DFT results

PBE run on Al12 Mo2 Ti1 W1 in P-1 finished: formation enthalpy = -0.3 eV/atom
PBEsol run on Bi4 O4 Se1 Te1 in Cmmm finished: formation enthalpy = -1.0 eV/atom
PBE run on Cu1 La2 Si1 in P4/mmm finished: formation enthalpy = -0.3 eV/atom
PBEsol+D3 run on CuInTe2 in I-42d finished: formation enthalpy = -0.1 eV/atom [measured: formation enthalpy -107.1 kJ/mol]
PBE run on Al5 As3 In1 P2 Sb1 in P1 finished: formation enthalpy = -0.4 eV/atom
PBE run on AlInGa4Sb6 in Cm finished: formation enthalpy = -0.1 eV/atom
LDA run on ordered Al0.5Ga0.5B5N5As in P1 (remark: doubtful: it includes the strain energy of another functional's geometry) finished: formation enthalpy = -1.1 eV/atom
PBEsol run on ordered Ga0.4Al0.6As in Imm2 finished: formation enthalpy = -0.4 eV/atom
PBE+D3 run on Br1 H2 Li1 O1 in Cmcm finished: formation enthalpy = -1.4 eV/atom [measured: formation enthalpy -662.4 kJ/mol, or -1.373 eV/atom (powder, 298.15 K, National Bureau of Standards evaluation of thermochemical measurements)]
r2SCAN run on ordered Sn1.5Ge0.5C in P3m1 finished: formation enthalpy = 0.7 eV/atom
PBEsol run on HfZrSnGeO8 in Pm finished: formation enthalpy = -2.6 eV/atom
r²SCAN+D3(BJ) run on Pt2 Se3 Te3 Zr1 in Cm finished: formation enthalpy = -0.7 eV/atom
r²SCAN+rVV10 run on Co2Ag2Si3Ge in Pm (remark: doubtful: it includes the strain energy of another functional's geometry) finished: formation enthalpy = 0.0 eV/atom
LDA run on ordered Na2AgSb0.5As0.5 in Amm2 finished: formation enthalpy = -0.4 eV/atom
SevenNet-0 (machine-learned potential) run on As1 K1 Mg4 O3 in P-6m2 finished: formation enthalpy = -1.7 eV/atom
PBE+D3(BJ) run on Ga1 In1 Se3 in R3m finished: formation enthalpy = -0.5 eV/atom
PBEsol run on K2 O3 Pb1 in Cmcm finished: formation enthalpy = -1.3 eV/atom
PBE run on Hf1 Ni1 O3 in R-3 (remark: doubtful) finished: formation enthalpy = -2.2 eV/atom
SevenNet-0 (machine-learned potential) run on Al1 Co1 Cu1 Ti1 in P4mm finished: formation enthalpy = -0.4 eV/atom
r2SCAN run on In4AsP2Sb in I-42m (remark: doubtful: it includes the strain energy of another functional's geometry) finished: formation enthalpy = -0.3 eV/atom
LDA run on Co3 Fe1 Rh4 Sc4 in P2/m (remark: doubtful: it includes the strain energy of another functional's geometry) finished: formation enthalpy = -0.5 eV/atom
vdW-DF-cx run on Al1 B1 N1 Sb1 in P3m1 (remark: doubtful: it includes the strain energy of another functional's geometry) finished: formation enthalpy = -0.2 eV/atom
PBE+D4 run on zinc-blende InP in F-43m (remark: doubtful: it includes the strain energy of another functional's geometry) finished: formation enthalpy = -0.2 eV/atom [measured: formation enthalpy -88.7 kJ/mol (298 K)]
PET-OMAD-S (machine-learned potential) run on ordered Sn0.5Ge0.5S2 in P2/m (remark: doubtful: it includes the strain energy of another functional's geometry) finished: formation enthalpy = -0.3 eV/atom